First-principles data

## CdSnS2 (space group R-3m)
HSE06 results
calculated smallest valence-to-conduction band separation at the same k-point: 1.20 eV
bandgap calculated with spin–orbit coupling (SOC): 0.78 eV

## AgB3O5 (space group P-62c)
HSE06 results
calculated smallest valence-to-conduction band separation at the same k-point: 4.35 eV

## Ge12Si11 (space group Pm-3n)
HSE06 results
calculated smallest valence-to-conduction band separation at the same k-point: 2.20 eV
bandgap calculated with spin–orbit coupling (SOC): 2.16 eV

## PaAlC2 (space group P3m1)
HSE06 results
calculated smallest valence-to-conduction band separation at the same k-point: 1.79 eV
bandgap calculated with spin–orbit coupling (SOC): 1.30 eV

## LiSr2IrO6 (space group I4/m)
HSE06 results
calculated smallest valence-to-conduction band separation at the same k-point: 0.36 eV

## CsPa3O2N4 (space group P2_1/m)
HSE06 results
calculated smallest valence-to-conduction band separation at the same k-point: 2.70 eV

## Ba7Bi2O12 (space group R32)
HSE06 results
calculated smallest valence-to-conduction band separation at the same k-point: 3.12 eV
bandgap calculated with spin–orbit coupling (SOC): 3.13 eV

## TlAuS2 (space group Pmna)
r²SCAN results
calculated smallest valence-to-conduction band separation at the same k-point: 0.78 eV
bandgap calculated with spin–orbit coupling (SOC): 0.10 eV

## Cd3Sb2O6 (space group Pbam)
HSE06 results
calculated smallest valence-to-conduction band separation at the same k-point: 3.67 eV
bandgap calculated with spin–orbit coupling (SOC): 3.66 eV

## Bi2RhIrSe2 (space group P2_1)
HSE06 results
calculated smallest valence-to-conduction band separation at the same k-point: 1.26 eV

## MgAl2Te2S2 (space group P-3m1)
HSE06 results
calculated smallest valence-to-conduction band separation at the same k-point: 3.61 eV

## InAlP2 (space group F-43m)
HSE06 results
calculated smallest valence-to-conduction band separation at the same k-point: 1.94 eV
observed: In0.5Al0.5P (zincblende random alloy, F-43m): smallest direct gap = 2.6 eV (film, low-temperature optical absorption)

## LiCa3AlAs2S2 (space group R3m)
HSE06 results
calculated smallest valence-to-conduction band separation at the same k-point: 1.46 eV

## NaSn2(PO4)3 (space group R-3)
HSE06 results
calculated smallest valence-to-conduction band separation at the same k-point: 6.00 eV
bandgap calculated with spin–orbit coupling (SOC): 5.93 eV

## CaLaLuO2F4 (space group P3m1)
HSE06 results
calculated smallest valence-to-conduction band separation at the same k-point: 6.27 eV

## ScIn3S6 (space group R3)
HSE06 results
calculated smallest valence-to-conduction band separation at the same k-point: 2.43 eV